Within r²SCAN, monoclinic Ca4SnPbO8 [P2/m] is found to have a lattice constant a of 5.810 Å, a lattice constant b of 3.333 Å, a lattice constant c of 9.772 Å, a density of 5.390 g/cm³, a mean distance to the nearest neighbour of 2.193 Å and a β of the conventional cell of 90.22 °.
trigonal HgGeSb2Te5 [P3m1] was studied in rev-vdW-DF2, where its lattice constant a equals 4.333 Å, its lattice constant c equals 16.74 Å, its density equals 7.046 g/cm³ and its mean distance to the nearest neighbour equals 3.027 Å.
Within GGA-PBE, orthorhombic Fe3Ni4Hg [Pmmm] (under biaxial strain of -0.8% in the (001) plane) is found to have a lattice constant a of 3.618 Å, a lattice constant b of 3.694 Å, a lattice constant c of 7.431 Å, a density of 10.08 g/cm³, a mean distance to the nearest neighbour of 2.507 Å and a shortest distance from Fe to its first shell of neighbours of 2.467 Å.
Within r²SCAN, orthorhombic CaIrS2O [Cmcm] is found to have a lattice constant a of 3.603 Å, a lattice constant b of 11.30 Å, a lattice constant c of 8.013 Å, a density of 6.360 g/cm³, a mean distance to the nearest neighbour of 2.267 Å and a shortest distance from Ir to its first shell of neighbours of 2.180 Å.
Within GGA-PBE, orthorhombic Zr3NbTi4Si8 [Pmm2] is found to have a lattice constant a of 3.739 Å, a lattice constant b of 7.641 Å, a lattice constant c of 9.013 Å, a density of 5.047 g/cm³ and a mean distance to the nearest neighbour of 2.645 Å.
rhombohedral Ti3Nb2C2N3 [R3m] (under biaxial strain of +2.25% in the (0001) plane) was studied in GGA-PBE, where its lattice constant a equals 3.139 Å, its lattice constant c equals 37.26 Å, its density equals 6.197 g/cm³, its mean distance to the nearest neighbour equals 2.188 Å, its shortest distance from C to its first shell of neighbours equals 2.174 Å and its longest distance from C to its first shell of neighbours equals 2.204 Å.
monoclinic K8LiAlP4 [C2/m] was studied in GGA-PBE, where its lattice constant a equals 18.25 Å, its lattice constant b equals 5.696 Å, its lattice constant c equals 9.916 Å, its density equals 1.538 g/cm³, its mean distance to the nearest neighbour equals 2.837 Å and its β of the conventional cell equals 99.76 °.
Within GGA-PBEsol, Ga5As2Sb3 [R3m] (+2% biaxial strain in the (0001) plane) is found to have a lattice constant a of 4.287 Å, a lattice constant c of 50.85 Å, a density of 5.316 g/cm³, a mean distance to the nearest neighbour of 2.558 Å, a shortest distance from Sb to its first shell of neighbours of 2.632 Å and a longest distance from Sb to its first shell of neighbours of 2.657 Å.
orthorhombic MnFe2Co4Ni5 [Pmmm] (+3.6% [001] uniaxial strain) was studied in GGA-PBEsol, where its lattice constant a equals 3.454 Å, its lattice constant b equals 3.455 Å, its lattice constant c equals 10.75 Å, its density equals 9.008 g/cm³, its mean distance to the nearest neighbour equals 2.443 Å and its shortest distance from Fe to its first shell of neighbours equals 2.443 Å.
Within GGA-PBE, tetragonal CaLaAlO4 [I4mm] (under biaxial strain of +1% in the (110) plane) is found to have a lattice constant a of 3.742 Å, a lattice constant c of 12.49 Å, a density of 5.125 g/cm³, a mean distance to the nearest neighbour of 2.081 Å, a shortest distance from O to its first shell of neighbours of 1.878 Å and a longest distance from O to its first shell of neighbours of 2.352 Å.
Within GGA-PBEsol, rhombohedral ordered Cd0.4Zn0.6S [R3m] (under biaxial strain of +2.4% in the (0001) plane) is found to have a lattice constant a of 4.000 Å, a lattice constant c of 47.67 Å, a density of 4.384 g/cm³, a mean distance to the nearest neighbour of 2.372 Å, a shortest distance from S to its first shell of neighbours of 2.316 Å and a longest distance from S to its first shell of neighbours of 2.523 Å.
MgGePBi [R3m] (+1.6% uniaxial strain along [1-100]) was studied in GGA-PBE, where its lattice constant a equals 3.654 Å, its density equals 5.247 g/cm³, its mean distance to the nearest neighbour equals 2.610 Å, its shortest distance from Mg to its first shell of neighbours equals 2.528 Å and its longest distance from Mg to its first shell of neighbours equals 2.528 Å.
trigonal MgZn2O3 [P3m1] (at p = 12 GPa) was studied in GGA-PBEsol, where its lattice constant a equals 3.154 Å, its lattice constant c equals 7.662 Å, its density equals 5.109 g/cm³, its mean distance to the nearest neighbour equals 1.922 Å, its shortest distance from Mg to its first shell of neighbours equals 1.914 Å and its longest distance from Mg to its first shell of neighbours equals 1.923 Å.
Within GGA-PBE, hexagonal ScAgO3 [P6_3cm] (at p = 2 GPa) is found to have a lattice constant a of 6.164 Å, a lattice constant c of 11.34 Å, a density of 5.362 g/cm³, a mean distance to the nearest neighbour of 2.055 Å, a shortest distance from Sc to its first shell of neighbours of 2.089 Å and a longest distance from Sc to its first shell of neighbours of 2.386 Å.
scheelite-type PbWO4 was studied in GGA-PBEsol, where its lattice constant a equals 5.457 Å, its lattice constant c equals 11.94 Å, its density equals 8.502 g/cm³ and its mean distance to the nearest neighbour equals 1.925 Å. As measured, it has a = 5.44, c = 12.01 Å (tetragonal) and a density of 8.3 g/cm³ (scheelite, single crystal).
Within GGA-PBE, hexagonal LaCrGe3 [P6_3/mmc] is found to have a lattice constant a of 6.211 Å, a lattice constant c of 5.756 Å, a density of 7.060 g/cm³, a mean distance to the nearest neighbour of 2.634 Å, a shortest distance from Cr to its first shell of neighbours of 2.513 Å and a longest distance from Cr to its first shell of neighbours of 2.513 Å. When LaCrGe3 (P63/mmc) is measured, a = 6.198, c = 5.765 Å (polycrystal, 295 K, powder X-ray diffraction).
Within rev-vdW-DF2, trigonal ordered W0.5Mo0.5Se1.25Te0.75 [P3m1] (-1% [11-20] uniaxial strain) is found to have a lattice constant a of 3.384 Å, a lattice constant c of 26.95 Å, a density of 8.358 g/cm³, a mean distance to the nearest neighbour of 2.591 Å, a shortest distance from Te to its first shell of neighbours of 2.712 Å and a longest distance from Te to its first shell of neighbours of 2.724 Å.
monoclinic LaScHf2O7 [C2] (+0.8% [010] uniaxial strain) was studied in GGA-PBEsol, where its lattice constant a equals 6.882 Å, its lattice constant b equals 9.219 Å, its lattice constant c equals 5.451 Å, its density equals 6.327 g/cm³, its mean distance to the nearest neighbour equals 2.006 Å and its shortest distance from O to its first shell of neighbours equals 1.953 Å.
Within GGA-PBE, HgZnSSe [P3m1] is found to have a lattice constant a of 4.120 Å, a lattice constant c of 27.43 Å, a density of 6.210 g/cm³ and a mean distance to the nearest neighbour of 2.484 Å.
monoclinic Ti3PdSi4 [Pm] (under biaxial strain of -1% in the (001) plane) was studied in r²SCAN, where its lattice constant a equals 4.890 Å, its lattice constant b equals 3.632 Å, its lattice constant c equals 6.655 Å, its density equals 5.091 g/cm³, its mean distance to the nearest neighbour equals 2.448 Å and its shortest distance from Pd to its first shell of neighbours equals 2.441 Å.
TiTaSi4 [F222] (at 8 GPa) was studied in GGA-PBE, where its lattice constant a equals 4.742 Å, its lattice constant b equals 8.171 Å, its lattice constant c equals 8.536 Å, its density equals 6.851 g/cm³, its mean distance to the nearest neighbour equals 2.518 Å and its shortest distance from Ti to its first shell of neighbours equals 2.546 Å.
monoclinic MoP2 [C2/m] (+2% [010] uniaxial strain) was studied in GGA-PBEsol, where its lattice constant a equals 8.430 Å, its lattice constant b equals 3.189 Å, its lattice constant c equals 7.416 Å, its density equals 6.028 g/cm³, its mean distance to the nearest neighbour equals 2.384 Å and its shortest distance from P to its first shell of neighbours equals 2.201 Å. Measurements on MoP2 (C2/m) find c = 7.472 Å (X-ray diffraction, on the paper's own axes).
Ba2ZrSnO6 [P4/mmm] (-1.2% biaxial strain in the (110) plane) was studied in GGA-PBEsol, where its lattice constant a equals 5.843 Å, its lattice constant c equals 4.122 Å, its density equals 6.850 g/cm³, its mean distance to the nearest neighbour equals 2.225 Å, its shortest distance from Zr to its first shell of neighbours equals 2.057 Å and its longest distance from Zr to its first shell of neighbours equals 2.092 Å.
Within GGA-PBEsol, a freestanding sheet of ordered Hf0.4Zr0.2Ti0.4S2 (uniaxially strained in-plane by -0.5%, normal to a shortest lattice vector) is found to have a lattice constant a of 6.098 Å, a lattice constant b of 17.49 Å, a mean distance to the nearest neighbour of 2.449 Å, a height between the outermost atoms of 2.898 Å, a shortest distance from S to its first shell of neighbours of 2.421 Å and a longest distance from S to its first shell of neighbours of 2.535 Å.
monoclinic RhCo3 [P2_1/m] was studied in LDA, where its lattice constant a equals 5.875 Å, its lattice constant b equals 2.528 Å, its lattice constant c equals 5.899 Å, its density equals 10.62 g/cm³, its mean distance to the nearest neighbour equals 2.397 Å and its β of the conventional cell equals 93.73 °.
tetragonal MnFe2Ni9 [P4/mmm] (under biaxial strain of +0.75% in the (001) plane) was studied in GGA-PBEsol, where its lattice constant a equals 3.522 Å, its lattice constant c equals 10.40 Å, its density equals 8.940 g/cm³, its mean distance to the nearest neighbour equals 2.459 Å, its shortest distance from Mn to its first shell of neighbours equals 2.491 Å and its longest distance from Mn to its first shell of neighbours equals 2.496 Å.
CuIn4AuSn4 [C2] was studied in GGA-PBEsol, where its lattice constant a equals 6.333 Å, its lattice constant b equals 11.83 Å, its lattice constant c equals 6.296 Å, its density equals 8.408 g/cm³, its mean distance to the nearest neighbour equals 2.748 Å and its β of the conventional cell equals 90.01 °.
Within GGA-PBEsol, alpha-Si3N4 [P31c] (under biaxial strain of -0.5% in the (0001) plane) is found to have a lattice constant a of 7.735 Å, a lattice constant c of 5.651 Å, a density of 3.182 g/cm³, a mean distance to the nearest neighbour of 1.729 Å, a shortest distance from Si to its first shell of neighbours of 1.724 Å and a longest distance from Si to its first shell of neighbours of 1.751 Å. Measurements on unstrained Si3N4 (α, P31c) find a = 7.748, c = 5.617 Å (polycrystal, X-ray diffraction) and a density of 3.2 g/cm³ (300 K).
cubic Pt3Al was studied in r²SCAN, where its lattice constant a equals 3.891 Å, its density equals 17.26 g/cm³, its mean distance to the nearest neighbour equals 2.751 Å, its shortest distance from Al to its first shell of neighbours equals 2.751 Å and its longest distance from Al to its first shell of neighbours equals 2.751 Å. Experimentally, Pt3Al (Pm-3m) has a = 3.876 Å (Cu3Au type). Experimentally, Pt3Al (phase not stated) has a density of 17.453 g/cm³ (X-ray).
Within PBE+U, monoclinic VAl2P3O12 [C2] is found to have a lattice constant a of 8.909 Å, a lattice constant b of 5.041 Å, a lattice constant c of 11.36 Å and a β of the conventional cell of 90.40 °.
rhombohedral ordered In0.5Ga0.25Al0.25Sb [R3m] (under biaxial strain of +2% in the (0001) plane) was studied in GGA-PBEsol, where its lattice constant a equals 4.570 Å, its lattice constant c equals 43.32 Å, its density equals 5.171 g/cm³, its mean distance to the nearest neighbour equals 2.720 Å, its shortest distance from In to its first shell of neighbours equals 2.809 Å and its longest distance from In to its first shell of neighbours equals 2.829 Å.
hexagonal Na2PbSnO4 [P-6m2] was studied in GGA-PBE, where its lattice constant a equals 4.021 Å, its lattice constant c equals 9.467 Å, its density equals 5.460 g/cm³ and its mean distance to the nearest neighbour equals 2.189 Å.